r2SCAN+rVV10 run on BaYCuS3 in Cmcm finished: crystal density = 4.69 g/cc, E_hull (compound itself excluded from the hull) = -61 meV atom⁻¹, cohesive energy of the solid = 5.32 eV/atom
r²SCAN run on orthorhombic CuSc₃Si₂ in Pnma finished: average energy of a set of vacancies = 1.80 eV
r²SCAN run on (011̄)-oriented triclinic AlInCu₂Se₂S₂ surface in P1 finished: surface energy σ = 0.49 J/m^2
r²SCAN run on (101)-oriented orthorhombic CoHfAs surface in Pnma, spin-unpolarized finished: vacuum work function = 3.72 eV
r2SCAN, at 300 K with vibrations run on Zr3AlN in Cmcm finished: equilibrium volume at room temperature (r2SCAN + phonons) = 17.63 Å3/atom
the study of doping limits (r2SCAN, against HSE06's band edges) run on Hf7TiO16 in P1 finished: EC − EF at the n-type doping limit = 0.04 eV
r²SCAN run on (0001)-oriented rhombohedral Ca₂PI surface in R3̄m finished: ionization potential (IP) = 5.17 eV
an estimate of Ce³⁺'s light (PBEsol ΔSCF and a learned potential's force constants, scaled to measurement) run on melilite-type Be₂Gd₂GeO₇ finished: estimated Eem (Ce³⁺, 5d→4f) = 3.16 eV
r²SCAN run on tetragonal FeZr₁₆Si₇ in I422 finished: formation energy = -0.70 eV/atom
r2SCANh run on tetragonal CuNaTe in P4/nmm finished: formation energy = -0.65 eV/atom
the RPA on the volume (on r2SCAN's orbitals) run on orthorhombic SnPd finished: volume in the random-phase approximation = 18.92 Å3/atom; vs experiment: volume = 18.74 Å³/atom (diffraction)
r²SCAN run on La2ScGaO6 in P21/c finished: mean atomic volume = 12.6 Å3/atom
r²SCAN run on cubic OsRuV₂ in Fm3̄m finished: crystal density = 12.05 g/cc, E_hull (compound itself excluded from the hull) = 26 meV atom⁻¹, cohesive energy of the solid = 6.27 eV/atom, N(EF) = 0.90 per eV per atom
r²SCAN run on hexagonal SnIrMg₂ in P6₃/mmc finished: compression modulus = 103 GPa
HSE run on orthorhombic GaYN₂ in Pna2₁ finished: calculated Eg^dir = 3.61 eV, crystal density = 5.43 g/cc, E_hull (compound itself excluded from the hull) = 177 meV atom⁻¹
r2SCAN+rVV10 run on orthorhombic Al₄ZnS₇ in Pmn2₁ finished: formation energy = -1.13 eV/atom
HSE run on rhombohedral BaZrB₂O₆ in R3̄c finished: mean atomic volume = 13.2 Å3/atom; vs experiment: BaZrB2O6 (R3c): volume = 13.07 Å³/atom (diffraction)
r²SCAN run on MgRuGa in Cmcm finished: crystal density = 6.88 g/cc, E_hull (compound itself excluded from the hull) = 30 meV atom⁻¹, cohesive energy of the solid = 3.88 eV/atom, N(EF) = 0.36 per eV per atom
r²SCAN run on rhombohedral Fe₁₂Tc in R3̄ finished: net magnetic moment μ = 2.40 μB/atom
r2SCAN+rVV10 run on monoclinic CrCuP₂Se₆ in C2 (remark: the magnetic order is undecided) finished: max. atomic moment = 2.92 Bohr magnetons, saturation magnetization = 0.16 T, energy advantage of parallel spin alignment over the best alternative arrangement = 0.0 meV per magnetic atom
r2SCAN+rVV10 run on scheelite-type HfSiO₄ finished: modulus of elasticity in shear = 126 GPa, modulus of elasticity in tension = 326 GPa; vs experiment: HfSiO4 (I41/amd): Young's modulus = 297 GPa (powder, nanoindentation)
r²SCAN run on monoclinic IrTi₅ in C2/m finished: weighted surface energy γ̄ (Wulff shape) = 2.12 J/m^2, surface area fraction of the dominant form on the equilibrium crystal shape = 16 %, equilibrium crystal shape (ECS) flatness = 1.02, elongation of the Wulff shape = 1.06, equilibrium crystal shape (ECS) sphericity Ψ = 0.96, nanoparticle formation energy (size 5 nm) = -0.151 eV/atom
GGA-PBEsol run on orthorhombic CuNi₂Y₆ in Immm finished: net magnetic moment μ = 0.00 μB/atom
r²SCAN run on Mg2SCl2 in P-3m1 finished: formation energy = -1.97 eV/atom
r2SCAN (on a learned potential's structures, which DFT didn't relax again where its forces were small, with any size correction from that potential's own relaxations) run on BaSiO3 in P212121 finished: diffusion barrier of interstitial copper along the most favourable path = 0.216 eV
HSE06+D3 run on monoclinic Sb₃PSe₆ in P2₁/m finished: calculated energy band gap = 0.18 eV
r2SCAN+rVV10 run on tetragonal ZnSrSe₂ in P4̄m2 finished: mean atomic volume = 30.6 Å3/atom
r²SCAN run on monoclinic SnPd₇Sb₂ in P2₁/m finished: crystal density = 10.88 g/cc, E_hull (compound itself excluded from the hull) = 52 meV atom⁻¹, cohesive energy of the solid = 4.13 eV/atom, N(EF) = 0.37 per eV per atom
r2SCAN+rVV10 run on triclinic Al₃Ca₃N₅ in P1̄ finished: mean atomic volume = 13.1 Å3/atom
r²SCAN run on monoclinic TiCu₂Se₃ in C2/m finished: calculated energy band gap = 0.33 eV
r²SCAN run on tetragonal SnRh₄La₂Sb₃ in P4̄m2 finished: compression modulus = 123 GPa
HSE run on DyCuOSe in P4/nmm (remark: 4f moments left out) finished: net magnetic moment μ = 0.00 μB/atom